DFT results

crystal; space group; system; theory; remark; result; measured
orthorhombic silver thiophosphate; Pmn2_1; -; optB88-vdW; -; computed direct band gap 0.984 eV; optical gap 2.43 eV (at room temperature, by diffuse reflectance)
tetragonal ordered Ge0.1Si0.9; I-4; -; HSE06 hybrid DFT; -; computed direct band gap 1.862 eV; -
tetragonal ordered Ga0.75Al0.25P; P-4m2; (001) biaxial strain, ε = -0.75%; DD-r²SCANH; -; computed direct band gap 2.403 eV; -
Na4H2O2BrCl; Pm; -3% uniaxial strain along [010]; DFT (PBEsol); -; computed direct band gap 3.376 eV; -
orthorhombic LaO2; Amm2; -; AM05; -; computed direct band gap 2.931 eV; -
rhombohedral potassium dichloroargentate; R-3m; in the unit cell of KAuCl2; mTASK; -; computed direct band gap 6.241 eV; -
chalcopyrite-type CuPN2; -; (110) biaxial strain, ε = -0.8%; DFT (PBEsol); -; computed direct band gap 1.988 eV; -
rhombohedral BeZn4S4Te; R3m; -2.4% axial strain in the [11-20] direction; HSE06 hybrid DFT; -; "computed direct band gap 0.944 eV; elastic strain energy 3.359 meV per atom; uniaxial tensile stress (negative in compression) -2.223 GPa"; -
Bi4As2Se3; P-3m1; -1% uniaxial strain along [1-100]; DFT-LDA; -; computed direct band gap 0.355 eV; -
orthorhombic ordered In0.2Al0.8P0.6As0.4; Imm2; (001) biaxial strain, ε∥ = -3.6%, ε⊥ = 0; HSE06 hybrid DFT; -; "computed direct band gap 2.205 eV; elastic strain energy 35.39 meV per atom; average in-plane stress (tensile positive) -7.566 GPa"; -
monoclinic SrZnP; C2/m; -; HSE06 hybrid DFT; -; computed direct band gap 1.345 eV; -
CdHg2Zn2S5; Imm2; on the lattice of CdHg2Zn2Se5; DFT (PBEsol); -; computed direct band gap 0.172 eV; -
BaSnF4; Amm2; -; PBEsol+D3; -; computed direct band gap 4.197 eV; -
SrB2Te4; Cccm; -; TASK; -; computed direct band gap 1.040 eV; -
CsRbSbF5; Amm2; -; DSH; -; computed direct band gap 8.623 eV; -
orthorhombic ordered CdSe0.6Te0.4; Imm2; -; GW (G0W0 from r²SCAN); -; computed direct band gap 1.295 eV; CdSe0.6Te0.4 (hexagonal, P63mc): band gap 1.55 eV (film, optical absorption)
SbGaF6; R-3; -; revTPSS; -; computed direct band gap 4.271 eV; -
orthorhombic Mg2PbGeN4; Pmn2_1; in the unit cell of Mg2SnGeN4; TASK; -; computed direct band gap 1.669 eV; -
Pb3CdS2Se2; R3m; +1.2% shear strain between [11-20] and [1-100]; HSE06 hybrid DFT; -; "computed direct band gap 1.008 eV; elastic strain energy 0.213 meV per atom; shear stress component 0.216 GPa"; -
rhombohedral ordered In0.2Ga0.8P; R3m; -2% axial strain in the [0001] direction; HSE06 hybrid DFT; -; computed direct band gap 1.905 eV; -
trigonal SrRu2O6; P-31m; (0001) biaxial strain, ε = -3%; PBE0; doubtful; computed direct band gap 1.109 eV; unstrained SrRu2O6 (P-31m): band gap 0.4 eV (single crystal, 10 K, Ru L3 RIXS)
GeSi5; Imm2; +3% uniaxial strain along [001]; HSE06 hybrid DFT; -; computed direct band gap 1.758 eV; -
tetragonal CsNaS; P4_2/mmc; -; DFT (PBEsol); -; computed direct band gap 1.440 eV; -
6H-lead iodide; -; -; evGW0@r²SCAN; -; computed direct band gap 3.415 eV; PbI2 (P-3m1): band gap 2.4 eV (approximate)
PbZn3SSe3; P3m1; on the lattice of CdZn3SSe3; HSE06 hybrid DFT; -; computed direct band gap 2.138 eV; -
triclinic YLu5WO12; P1; -; DFT-LDA; -; computed direct band gap 2.821 eV; -
tetragonal KBa2BiO; P4/mmm; -; PBEsol0; -; computed direct band gap 1.335 eV; -
tetragonal K2SeI4; I4/mmm; +2.25% shear, axes [001] and [110]; DFT (PBEsol); -; computed direct band gap 1.481 eV; -
trigonal Se; P3121; -3% biaxial strain in the (0001) plane, other dimensions held; HSE06+D3(BJ); -; computed direct band gap 1.630 eV; unstrained Se (P3221): smallest direct gap 1.95 eV (at an unstated temperature)
rhombohedral LiAlC2O6; R-3; -; mBJ; -; computed direct band gap 7.546 eV; -
monoclinic ordered BeHg0.5Zn0.5Se2; Cm; +3.6% shear, axes [100] and [010]; HSE06 hybrid DFT; -; computed direct band gap 2.052 eV; -
tetragonal BeCd3S4; I-42m; in the unit cell of BeCd3Se4; HSE06 hybrid DFT; -; computed direct band gap 2.278 eV; -